Simulation summary

HgZn5S4Se2 in Cm / r²SCAN / shortest Hg–neighbor distance in the first coordination shell: 2.521 Å / longest Hg bond length in the first coordination shell: 2.625 Å
Pt2Ru2GeSi3 in Pm / GGA-PBEsol (remark: doubtful) / density of states N(E) averaged over approximately E_F ± 0.2 eV: 0.112 states/eV per atom
Ge3Sn2C3 in P3m1, [0001] axis strained by +3.6%, remaining dimensions unchanged / rev-vdW-DF2 / density of states N(E) averaged over approximately E_F ± 0.2 eV: 0.324 states/eV per atom / energy difference ΔE with respect to the unstrained lattice: 5.194 meV per atom / uniaxial tensile stress (negative in compression): 2.540 GPa
wurtzite ZnSe in P63mc, +2% biaxial strain in the (0001) plane / GGA-PBE (remark: without LO-TO splitting) / top zone-centre optical mode: 201 1/cm [expt.: unstrained ZnSe (zinc blende, F-43m): highest zone-centre phonon 205 cm⁻¹ (powder, 300 K, Raman scattering)]
AgCrVO4 in Cmcm / PBE+U / net spin moment: 0.57 Bohr magnetons per atom
HgGa3 in P6_3/mmc / GGA-PBEsol (remark: doubtful) / density of states N(E) averaged over approximately E_F ± 0.2 eV: 0.349 states/eV per atom
AgBPb in P6_3/mmc / PBE+SOC / density of states N(E) averaged over approximately E_F ± 0.2 eV: 0.223 states/eV per atom
Ti2GeSiO8 in C2/m, on the lattice of Sn2GeSiO8 / GGA-PBEsol / harmonic mean of the directional hole effective masses: 1.711 m_0
matlockite-type lanthanum oxide chloride / r²SCAN / calculated VBM–CBM gap: 4.56 eV
zinc silicon nitride in P2_1/c / GGA-PBE (remark: doubtful) / E_f: -0.69 eV atom⁻¹
AlScN2 in P4/mmm / RPBE / average volume per atom: 10.4 A^3/atom
L12 Ag3Au in Pm-3m / r²SCAN / density of states N(E) averaged over approximately E_F ± 0.2 eV: 0.288 states/eV per atom
AlGa in P4/mmm, at 8 GPa / LDA (remark: doubtful) / density of states N(E) averaged over approximately E_F ± 0.2 eV: 0.337 states/eV per atom
Ni2OSe in R-3m / LDA / calculated VBM–CBM gap: 0.00 eV
In6Se5S in Cm / r2SCAN+D3(BJ) / m_e*: 0.13 m_0
BIT in C2/m / PET-MAD-S 1.6 (machine-learned potential) / average volume per atom: 12.9 A^3/atom [expt.: Bi4Ti3O12 (Fmmm): volume 12.97 Å³/atom (diffraction)]
corundum-type dirhodium trioxide, biaxially strained by +1% in the (0001) plane / GGA-PBE / m_e*: 2.32 m_0
Si7Ge in P-43m, biaxially strained by -1.2% in the (001) plane / PET-MAD-S 1.6 (machine-learned potential) / average volume per atom: 20.2 A^3/atom
CuZnS2 in P3m1 / GGA-PBEsol (remark: without LO-TO splitting) / top zone-centre optical mode: 329 1/cm
IrCo7Si4 in Pmm2 / GGA-PBEsol / density of states N(E) averaged over approximately E_F ± 0.4 eV: 0.976 states/eV per atom / spin polarization ratio near the Fermi energy: -4.65 % / largest local magnetic moment (spin contribution): 0.223 μ_B
SnHfO2S in P4/mmm, under 6 GPa pressure / HSE06@PBE / calculated minimum vertical band gap: 1.119 eV
Li4Au2SnPb in R3m / GGA-PBE / average volume per atom: 18.2 A^3/atom
HfPt2Se6 in P-3m1 / LDA (remark: doubtful: it includes the strain energy of another functional's geometry) / E_f: -0.71 eV atom⁻¹
lutetium orthoaluminate in P6_3/mmc / HSE06@PBE / calculated minimum vertical band gap: 5.857 eV